We ran hybrid DFT (HSE06) on AuAl(0 1 0) surface [Pnma] (3.5 Å thick layer) and found that its work function φ is 4.38 eV.

We ran DFT (PBEsol) on BaCoTaO₅(1 1 0) surface [C2/c] (10.6 Å thick layer) and found that its work function φ is 4.03 eV.

We ran mBEEF on the (101) surface of Ru2IrSi3 [P4/mmm] (8.4 Å film) and found that its work function φ is 4.70 eV.

We ran DFT-LDA on Y₂PdGa(1 1 0) surface [Fm3̄m] (5.0 Å thick layer) and found that its work function φ is 3.42 eV.

When NbNi(1 1 0) surface [P4/mmm] (9.6 Å thick layer) is calculated with DFT-LDA, the work function φ is 4.32 eV.

When a (11-20) film of TaNi2P2 (about 15 Å thick (on the ordered crystal's own axes), with Ru for the outermost Ni) is calculated with DFT (r2SCAN), the work function φ is 4.62 eV.

When a (110) film of La₂AsSb (thickness ≈ 9 Å, indexed as {100} in the underlying cubic cell) is calculated with HSEsol (remark: doubtful: this k-mesh is coarse for a metal), the work function φ is 3.91 eV.

When the (11-20) surface of wurtzite MnTe [P63mc] (6.6 Å film) is calculated with DFT (PBEsol) (remark: not the ground state), the work function φ is 4.66 eV. In the lab, MnTe (P63mc) shows a work function of 4.2 eV (film, UPS).

When the (100) surface of TaIrZn2 [I-4m2] (8.3 Å film) is calculated with r2SCAN+D3(BJ)+SOC, the work function φ is 4.73 eV.

We ran DFT (PBEsol) on V₅Cr(101̄0) surface [P6₃/mmc] (12.8 Å thick layer) and found that its work function φ is 4.34 eV.

We ran DFT-LDA on the (110) surface of MgTiIrAl [F-43m] (8.8 Å film) and found that its work function φ is 4.14 eV.

We ran hybrid DFT (HSE06) on a (110) film of YScCu (~12 Å thick, indexed on the ordered crystal's axes) and found that its work function φ is 3.00 eV.